PBE predicts that PdPtSn₂ in P3̄m1, #164 has a calculated electronic band gap of 0.0 eV.
PBE+D3(BJ) predicts that SeSnTe in P3m1, #156 has a V/N of 27 Å³/atom.
r²SCAN+D3(BJ) gives GaIn₃S₂Te₂ in P3m1, #156 (+1.5% biaxial strain parallel to (0001)) an effective mass of electrons of 0.14 m_e.
PBE gives cooperite (PtS) a V/N of 19 Å³/atom. Experimentally, it has a volume of 18.36 Å³/atom (diffraction).
PBE+U gives C₇Gd₂Lu₂ in P2₁/c, #14 a highest spin magnetic moment among all atomic sites of 6.870 μB.
PBEsol gives WPO5 in Pnma a V/N of 14 Å³/atom. When WPO5 (Pna21) is measured, the volume is 13.67 Å³/atom (diffraction).
GFN1-xTB (tight binding) predicts that InP in R-3m has a bulk modulus B_0 of 50 GPa. Experimentally, InP (F-43m) has a bulk modulus of 72.7 GPa.
LDA predicts that AlB7N8 in Pmm2 (at 1 GPa) has a calculated E_g (direct) of 2.521 eV.
PBE predicts that Ca₂H₆Os in Fm3̄m, #225 (biaxially strained by +2% in the (110) plane, cell otherwise fixed) has a strain energy of 3.671 meV/atom and a mean in-plane normal stress in the tension-positive convention of 2.657 GPa.
PBE+D3(BJ) predicts that SbSe₅Ta in Pm, #6 (at 1 GPa) has a longest center-to-vertex distance in the Sb coordination polyhedron of 2.649 angstrom and a relative volume change of -12.03 %.
r2SCAN predicts that β-tin-type InSb in I-4m2 (+1% biaxial strain in the (001) plane, other dimensions held) has an electronic density of states near the Fermi level (within about 0.2 eV) of 0.394 states/eV per atom, a ⟨v_F⟩ of 12.45 10⁵ m/s, a strain energy of 2.171 meV/atom and a mean in-plane normal stress in the tension-positive convention of 1.197 GPa.
PBEsol predicts that AgAlCu₂ in Imm2, #44 (-0.8% [001] uniaxial strain) has an electronic density of states near the Fermi level (within about 0.4 eV) of 0.289 states/eV per atom and a σ (uniaxial, tension positive) of -0.685 GPa.
PBEsol predicts that N₃TaW₂ in Amm2, #38 (+1.5% biaxial strain parallel to (100)) has a unit-cell parameter a of 2.847 angstrom, a b-axis lattice constant of 2.916 angstrom, a lattice constant c of 15.16 angstrom, a crystal density of 15.59 g/cc, a mean nearest-neighbour distance of 2.201 angstrom and a minimum distance from Ta to its nearest neighbors of 2.209 angstrom.
PBE+U predicts that Ag₃LaO₁₂V₄ in C2/m, #12 has an enthalpy of formation of -2.1 eV atom⁻¹.
LDA gives Zn3CO in R32 (remark: doubtful: it includes the strain energy of another functional's geometry) an enthalpy of formation of -0.2 eV atom⁻¹.
PET-OMat-S (machine-learned potential) gives Co₂Fe₂Ni₇Pt in Pmm2, #25 (+3% biaxial strain parallel to (001)) a strain energy of 12.69 meV/atom and a mean in-plane normal stress in the tension-positive convention of 5.597 GPa.
r2SCAN predicts that Co₉NbTa₂ in P3̄m1, #164 (at 5 GPa) has an electronic density of states near the Fermi level (within about 0.4 eV) of 0.815 states/eV per atom.
LDA predicts that Al₄P₃ in R3̄m, #166 has a V/N of 16 Å³/atom.
PBEsol gives CaCdGe₂Li₄ in R3̄m, #166 an enthalpy of formation of -0.4 eV atom⁻¹.
r2SCAN gives AlAsIn₂N₂ in P3m1, #156 an electronic density of states near the Fermi level (within about 0.2 eV) of 0.204 states/eV per atom.
SevenNet-l3i5 (machine-learned potential) gives BiCl₂N₂Nb in Cmmm, #65 (remark: without LO-TO splitting) a highest optical phonon frequency at Γ of 741 cm⁻¹.
PBEsol predicts that Cu₄P₁₀Pb in R3m, #160 (remark: doubtful: the gap is so narrow that the bands may be inverted) has an effective mass of electrons of 0.19 m_e.
r2SCAN predicts that CsCl-type ITl has a calculated electronic band gap of 2.0 eV. Experimentally, ITl (Cmcm) has a band gap of 2.8 eV.
PBE predicts that a 2D sheet of CrPTe₄ has a mean nearest-neighbour distance of 2.543 angstrom, a separation of the outermost nuclei along the surface normal of 4.109 angstrom, a unit-cell parameter a of 8.052 angstrom, a b-axis lattice constant of 12.82 angstrom and a mean distance between the Te site and its first-shell neighbors of 2.522 angstrom.
PET-OMAD-S+D3(BJ) (machine-learned potential) gives InLi₂O₄Rh in P3̄m1, #164 a V/N of 12 Å³/atom.
LDA gives A15 GaV₃ (remark: doubtful: it includes the strain energy of another functional's geometry) an energy per atom referenced to the P63/mmc structure of -104.7 meV/atom.
PBEsol predicts that CoCu in P6̄m2, #187 has a V/N of 11 Å³/atom.
PET-OMat-S (machine-learned potential) predicts that CrGe₂Sc in Cmcm, #63 has an enthalpy of formation of -0.2 eV atom⁻¹.
LDA predicts that Bi₂CaZr in R3̄m, #166 has an electronic density of states near the Fermi level (within about 0.2 eV) of 0.270 states/eV per atom and a ⟨v_F⟩ of 5.867 10⁵ m/s.
PBEsol gives PdAs2 in I4/mmm (+1.2% biaxial strain in the (001) plane) an electronic density of states near the Fermi level (within about 0.2 eV) of 0.409 states/eV per atom and a ⟨v_F⟩ of 7.971 10⁵ m/s.
PBE gives K2Pb2PSb in P3m1 (remark: doubtful) an effective mass of electrons of 0.27 m_e.
PET-OMat-S (machine-learned potential) gives LaPtGe in I41md a V/N of 23 Å³/atom.